Simulation summary

| Formula | Space group | System | Theory | Remark | net spin moment [μB per atom] | experiment |
|---|---|---|---|---|---|---|
| orthorhombic Co3Fe4Ni | No. 25 | - | GGA-PBE | - | 1.93 | - |
| orthorhombic InMnO4Zn | No. 74 | - | r²SCAN | - | 0.00 | - |
| L10 FeNi | - | - | GGA-PBE | - | 1.64 | FeNi (alloy, Fm-3m): saturation moment per atom = 1.64 μB (magnetic induction) |
| tetragonal Co2Pd | No. 139 | - | DFT-LDA | - | 1.21 | - |
| orthorhombic CoCu2Ti | No. 47 | uniaxial [100] strain of +1.5% | GGA-PBEsol | - | 0.10 | - |
| rhombohedral Fe2Ni2Pt | No. 166 | - | GGA-PBE | - | 1.39 | - |
| hexagonal Co2FeNi | No. 187 | - | r²SCAN | - | 1.75 | - |
| monoclinic AlBaCrO4 | No. 5 | - | PBE+U | - | 0.43 | - |
| hcp Ni | - | - | DFT-LDA | - | 0.62 | Ni (fcc, Fm-3m): saturation moment per atom = 0.61 μB |
| Na5CoSO2 | P4/mmm | -1.5% biaxial strain in the (001) plane, other dimensions held | PBE0 | - | 0.22 | - |
| tetragonal CrS2 | No. 122 | - | rev-vdW-DF2 | doubtful: the cells may be in different spin or electronic states, so their differences needn't come from the stated change | 0.66 | - |
| orthorhombic O4TiV | No. 30 | uniaxial [001] strain of -2% | r²SCAN | - | 0.17 | - |
| NaErS2 | R-3m | - | DFT-LDA | - | 0.75 | - |
| cubic I6NbTi | No. 225 | at p = 1 GPa | GGA-PBEsol | - | 0.03 | - |
| monoclinic FeNbO2S2 | No. 6 | at p = 8 GPa | TPSS | - | 0.17 | - |
| tetragonal ordered MnGa0.5Al0.5Ge | No. 99 | - | r²SCAN | - | 0.77 | - |
| tetragonal Ba2MnO6Sn | No. 123 | - | HSE | not the ground state | 0.30 | - |
| K3Eu2AuAs2 | P63/mmc | - | PBE+U | - | 1.96 | - |
| trigonal Fe2MnNi9 | No. 164 | +3% (0001) biaxial strain | GGA-PBE | - | 1.24 | - |
| orthorhombic B4Fe3Ni | No. 44 | uniaxial [001] strain of -3% | GGA-PBEsol | - | 0.41 | - |
| hexagonal S4VW | No. 187 | strained +1.5% in shear between [0001] and [11-20] | PBE+D3(BJ) | - | 0.13 | - |
| FeNbS4 | P-6m2 | - | HSE | - | 0.48 | - |
| trigonal Fe4O7Si | No. 143 | - | r²SCAN | - | 0.08 | - |
| monoclinic BaFe2O4 | No. 8 | - | PBE+U | - | 0.00 | - |
| Rh3Ni2Al2P | Pbam | - | GGA-PBE | - | 0.00 | - |
| rhombohedral Co4GaGe3 | No. 146 | -1% (11-20) biaxial strain | DFT-LDA | - | 0.06 | - |
| FePd3Co3Al | P-4m2 | - | GGA-PBEsol | - | 1.02 | - |
| rhombohedral FeIr3Sn4 | No. 146 | +2.4% (0001) biaxial strain | BLYP | not the ground state | 0.18 | - |
| tetragonal CoMnNi6 | No. 123 | uniaxial [001] strain of -1% | GGA-PBEsol | - | 1.09 | - |
| L12 FeNi3 | No. 221 | - | WC | - | 1.18 | saturation moment per atom = 1.22 μB (single crystal, 300 K, atomically ordered, volume magnetization) |
| cementite-type CCo3 | - | uniaxial [100] strain of -1.2% | DFT-LDA | - | 0.76 | - |
| tetragonal Al2CoIr | No. 123 | - | WC | - | 0.05 | - |